DFT results

At the MACE-MPA-0 (machine-learned potential) level, RuNbO4 [I-4m2] (remark: without LO-TO splitting) shows a highest phonon wavenumber at q = 0 (without LO–TO splitting) of 485 cm⁻¹.
According to MACE-MPA-0 (machine-learned potential), Pd₃Au₃Sb₂ [R3̄m, #166] (remark: without LO-TO splitting) has a highest phonon wavenumber at q = 0 (without LO–TO splitting) of 157 cm⁻¹.
According to PBEsol, Ni₃Si [Pm3̄m, #221] ((001) in-plane biaxial strain of -1%) (remark: without LO-TO splitting) has a highest phonon wavenumber at q = 0 (without LO–TO splitting) of 347 cm⁻¹.
At the LDA level, MgZnTe2 [P3m1] (remark: doubtful; without LO-TO splitting) shows a highest phonon wavenumber at q = 0 (without LO–TO splitting) of 270 cm⁻¹.
At the SevenNet-l3i5 (machine-learned potential) level, In₂GaAl₃N₃As₃ [Cm, #8] (remark: without LO-TO splitting) shows a highest phonon wavenumber at q = 0 (without LO–TO splitting) of 562 cm⁻¹.
At the AM05 level, cubic Cu₃N (uniaxially strained by -2.4% along [001]) (remark: without LO-TO splitting) shows a highest phonon wavenumber at q = 0 (without LO–TO splitting) of 783 cm⁻¹. Measurements on Cu3N (cubic anti-ReO3, Pm-3m) find a highest zone-centre phonon of 629.1 cm⁻¹ (film, FTIR reflectivity and transmissivity).
According to PBEsol, Ba₂PCl [R3̄m, #166] (remark: without LO-TO splitting) has a highest phonon wavenumber at q = 0 (without LO–TO splitting) of 222 cm⁻¹.
At the LDA level, LiIrSc₂ [Fm3̄m, #225] (remark: without LO-TO splitting) shows a highest phonon wavenumber at q = 0 (without LO–TO splitting) of 418 cm⁻¹.
According to MACE-MPA-0 (machine-learned potential), FeCo₂NiB₄ [Pm, #6] (remark: without LO-TO splitting) has a highest phonon wavenumber at q = 0 (without LO–TO splitting) of 671 cm⁻¹.
According to PBEsol+D3(BJ), trigonal Se [P3₂21, #154] ((101̄0) in-plane biaxial strain of -1.6%) (remark: without LO-TO splitting) has a highest phonon wavenumber at q = 0 (without LO–TO splitting) of 201 cm⁻¹. When unstrained Se (trigonal, P3121) is measured, the highest zone-centre phonon is 237 cm⁻¹ (A1 mode, Raman scattering).
According to PBEsol, Sr2N [R-3m] (+2.4% uniaxial strain along [0001], other dimensions held) (remark: without LO-TO splitting) has a highest phonon wavenumber at q = 0 (without LO–TO splitting) of 356 cm⁻¹.
According to PET-OMat-S (machine-learned potential), CsRbCl₈ [Pc, #7] (remark: without LO-TO splitting) has a highest phonon wavenumber at q = 0 (without LO–TO splitting) of 378 cm⁻¹.
At the PBEsol level, anti-CdCl2-type Cs2O [R-3m] (-1.5% biaxial strain in the (0001) plane) (remark: without LO-TO splitting) shows a highest phonon wavenumber at q = 0 (without LO–TO splitting) of 299 cm⁻¹.
According to PBE, Mg₄S₂SeTe [P3m1, #156] (-4.5% biaxial strain in (0001), no Poisson relaxation) (remark: without LO-TO splitting) has a highest phonon wavenumber at q = 0 (without LO–TO splitting) of 417 cm⁻¹.
At the SevenNet-0 (machine-learned potential) level, RbTl₂Bi [Fm3̄m, #225] (constrained to the KTl₂Bi lattice) (remark: without LO-TO splitting) shows a highest phonon wavenumber at q = 0 (without LO–TO splitting) of 81 cm⁻¹.
According to PBE, Li₂CO₃ [C2/m, #12] (remark: without LO-TO splitting) has a highest phonon wavenumber at q = 0 (without LO–TO splitting) of 1447 cm⁻¹. Measurements on Li2CO3 (C2/c) find a highest zone-centre phonon of 1468 cm⁻¹ (powder, ATR infrared spectroscopy).
At the PBEsol level, a two-dimensional (2D) nanosheet of B₂PN (in-plane strain: -3%, biaxial) (remark: without LO-TO splitting) shows a highest phonon wavenumber at q = 0 (without LO–TO splitting) of 1385 cm⁻¹.
At the PBE level, CdPbSSe [P3m1, #156] (remark: without LO-TO splitting) shows a highest phonon wavenumber at q = 0 (without LO–TO splitting) of 251 cm⁻¹.
According to PET-MAD-S 1.6+D3(BJ) (machine-learned potential), In₂PAs [P4̄m2, #115] (+1.6% biaxial strain in (110), no Poisson relaxation) (remark: without LO-TO splitting) has a highest phonon wavenumber at q = 0 (without LO–TO splitting) of 285 cm⁻¹.
At the Tersoff (force field) level, SiGe [Imm2] (remark: without LO-TO splitting) shows a highest phonon wavenumber at q = 0 (without LO–TO splitting) of 515 cm⁻¹. Experimentally, Si0.5Ge0.5 (diamond-type random alloy, Fd-3m) has a highest zone-centre phonon of 490 cm⁻¹ (film, 300 K, Raman scattering).
At the PBE level, AlPb₂BiO₆ [Fm3̄m, #225] (remark: without LO-TO splitting) shows a highest phonon wavenumber at q = 0 (without LO–TO splitting) of 681 cm⁻¹.
At the PBE+D3(BJ) level, HfTiSSe3 [P3m1] (remark: without LO-TO splitting) shows a highest phonon wavenumber at q = 0 (without LO–TO splitting) of 324 cm⁻¹.
According to PBEsol, B1 LaSb (remark: without LO-TO splitting) has a highest phonon wavenumber at q = 0 (without LO–TO splitting) of 126 cm⁻¹.
At the PBE level, La2O2Se [P-3m1] (-3% biaxial strain in the (0001) plane, other dimensions held) (remark: without LO-TO splitting) shows a highest phonon wavenumber at q = 0 (without LO–TO splitting) of 384 cm⁻¹.
According to PET-OMAD-S (machine-learned potential), PbCdSe₂ [P4/mmm, #123] (remark: without LO-TO splitting) has a highest phonon wavenumber at q = 0 (without LO–TO splitting) of 122 cm⁻¹.
According to SevenNet-0 (machine-learned potential), Bi₄PO₄I [C2/m, #12] (remark: without LO-TO splitting) has a highest phonon wavenumber at q = 0 (without LO–TO splitting) of 417 cm⁻¹.
At the PBEsol level, δ-HAlO₂ [Pmn2₁, #31] (remark: without LO-TO splitting) shows a highest phonon wavenumber at q = 0 (without LO–TO splitting) of 1977 cm⁻¹. Measurements on HAlO2 (boehmite, orthorhombic, Cmc21) find a highest zone-centre phonon of 3290 cm⁻¹ (powder, 300 K, FTIR).
At the SevenNet-0 (machine-learned potential) level, Li₃SbO₄ [I4/mmm, #139] (remark: without LO-TO splitting) shows a highest phonon wavenumber at q = 0 (without LO–TO splitting) of 649 cm⁻¹.
According to MACE-MPA-0 (machine-learned potential), CdZn₂Te₃ [Imm2, #44] (remark: without LO-TO splitting) has a highest phonon wavenumber at q = 0 (without LO–TO splitting) of 164 cm⁻¹.
According to PBEsol, vacancy-ordered double perovskite Cs₂TiCl₆ (remark: without LO-TO splitting) has a highest phonon wavenumber at q = 0 (without LO–TO splitting) of 326 cm⁻¹.
At the PBEsol level, CsPbBr2I [P4/mmm] (+1.6% uniaxial strain along [110]) (remark: without LO-TO splitting) shows a highest phonon wavenumber at q = 0 (without LO–TO splitting) of 87 cm⁻¹.
According to PBE+D3(BJ), CuPt-ordered InGaSb₂ (-2.4% biaxial strain in (0001), no Poisson relaxation) (remark: without LO-TO splitting) has a highest phonon wavenumber at q = 0 (without LO–TO splitting) of 225 cm⁻¹.